{"formula": "Zr3Pt6Fe2Co", "sg": "C2/m", "xc": "GGA-PBEsol", "formation energy per atom [eV atom⁻¹]": -0.8}
{"formula": "ZrAs2O6F2", "sg": "P-3m1, #164", "case": "at 2 GPa", "xc": "r2SCAN+D3(BJ)", "calculated band gap [eV]": 4.4}
{"formula": "Cu2NiPt", "sg": "P4/mmm, #123", "xc": "HSE", "lowest q = 0 optical phonon frequency ν_opt (minus sign if imaginary) [1/cm]": 137.6}
{"formula": "Hg3PbSe4", "sg": "P-43m, #215", "xc": "GGA-PBEsol", "volume [Å^3/atom]": 31}
{"formula": "CsK3NaH5", "sg": "Cm", "xc": "GGA-PBEsol", "formation energy per atom [eV atom⁻¹]": -0.2}
{"formula": "InSe", "sg": "Pnnm, #58", "xc": "r²SCAN", "density [g/cc]": 5.812, "average nearest-neighbor distance ⟨dNN⟩ [Å]": 2.649, "lattice parameter a [Å]": 4.843, "cell length b [Å]": 11.05, "c lattice constant [Å]": 4.140, "mean Se-site bond distance (CN = 3) [Å]": 2.676, "experiment": "InSe (phase not stated): density = 5.55 g/cm³"}
{"formula": "3R-NbS2", "sg": "R3m, #160", "xc": "HSEsol", "calculated band gap [eV]": 0.0, "experiment": "NbS2 (phase not stated): band gap = 0 eV (a metal, no gap)"}
{"formula": "La2GeTiO6", "sg": "R-3, #148", "xc": "rSCAN", "remark": "doubtful", "harmonic average of the effective mass of holes over crystal directions [mₑ]": 0.608}
{"formula": "KIrS2", "sg": "R3m", "case": "-1.5% uniaxial strain along [0001]", "xc": "SOGGA11-X", "volume [Å^3/atom]": 20}
{"formula": "PbMgZn2Se2Te2", "sg": "Cm, #8", "case": "constrained to the PbZn2CdSe2Te2 lattice", "xc": "AM05", "calculated band gap [eV]": 1.1}
{"formula": "MgHfZnGa", "sg": "Pmmm, #47", "case": "biaxial ε∥ = +2.25%, (010) plane", "xc": "r2SCAN+SOC", "electronic DOS in a window of about ±0.2 eV centered on the Fermi energy [states/eV per atom]": 0.309, "Fermi velocity averaged over the Fermi surface [10⁵ m/s]": 6.518, "strain energy per atom [meV per atom]": 9.566, "direction-averaged in-plane stress σip (positive for tension) [GPa]": 3.774}
{"formula": "AgAlTe2", "sg": "P42/m", "xc": "TPSS", "calculated band gap [eV]": 2.2, "experiment": "AgAlTe2 (I-42d): band gap = 2.27 eV (300 K, room-temperature measurement quoted from Tell et al.)"}
{"formula": "Ti2MoRu", "sg": "P4/mmm, #123", "xc": "r²SCAN", "electronic DOS in a window of about ±0.2 eV centered on the Fermi energy [states/eV per atom]": 0.779, "Fermi velocity averaged over the Fermi surface [10⁵ m/s]": 4.983}
{"formula": "CrFe4Pd", "sg": "F-43m, #216", "xc": "r²SCAN", "remark": "without LO-TO splitting", "highest-frequency Γ mode without LO–TO splitting [1/cm]": 402}
{"formula": "V4I3Br5", "sg": "Cm", "xc": "MACE-MPA-0+D3(BJ) (machine-learned potential)", "remark": "not the ground state", "incompressibility [GPa]": 14}
{"formula": "WMn2Pt", "sg": "P4/mmm, #123", "xc": "GGA-PBEsol", "density [g/cc]": 15.70, "average nearest-neighbor distance ⟨dNN⟩ [Å]": 2.611, "lattice parameter a [Å]": 3.798, "c lattice constant [Å]": 3.584, "mean W-site bond distance (CN = 12) [Å]": 2.636}
{"formula": "Zr6Si2P", "sg": "P-62m, #189", "case": "constrained to the Zr6Al2P lattice", "xc": "AM05", "electronic DOS in a window of about ±0.2 eV centered on the Fermi energy [states/eV per atom]": 0.405}
{"formula": "NaCdSb", "sg": "P63/mmc, #194", "xc": "SCAN", "remark": "doubtful: it includes the strain energy of another functional's geometry", "formation energy per atom [eV atom⁻¹]": -0.3}
{"formula": "InSb-IV", "sg": "Cmcm", "case": "+1.2% uniaxial strain along [001]", "xc": "MACE-MPA-0 (machine-learned potential)", "remark": "doubtful: it relaxed to a cell whose proportions differ from the given one's by over 8%", "strain energy per atom [meV per atom]": 0.306, "uniaxial normal stress (compression negative) [GPa]": 0.280}
{"formula": "Y2LiSb4", "sg": "P-4m2, #115", "xc": "r²SCAN", "basal-plane ρe-ph at 300 K [μΩ-cm]": 17.76, "e-ph resistivity at 300 K (I ∥ c) [μΩ-cm]": 110.6, "e-ph coupling constant": 0.462, "mean free path of electrons at 300 K [nm]": 7.550}
{"formula": "LaAlBr6", "sg": "Fm-3m", "xc": "PBEsol+SOC", "C44 [GPa]": 6.31, "Voigt-Reuss-Hill Poisson ratio ν_VRH": 0.320, "polycrystalline longitudinal sound velocity [km/s]": 3.853, "isotropic aggregate VS [km/s]": 1.982, "ΘD (elastic) [K]": 195.4}
{"formula": "ordered Mg0.25Zn0.75Se0.5Te0.5", "sg": "Pm, #6", "xc": "HSE", "remark": "without LO-TO splitting", "highest-frequency Γ mode without LO–TO splitting [1/cm]": 278}
{"formula": "ordered AlTe0.5Se0.5", "sg": "R3m, #160", "xc": "rev-vdW-DF2", "lowest q = 0 optical phonon frequency ν_opt (minus sign if imaginary) [1/cm]": 55.02}
{"formula": "Cu2HfBr6", "sg": "R-3, #148", "xc": "PBEsol+U+D3(BJ)", "mean high-frequency relative permittivity": 4.571, "orientationally averaged refractive index in the long-wavelength limit": 2.138}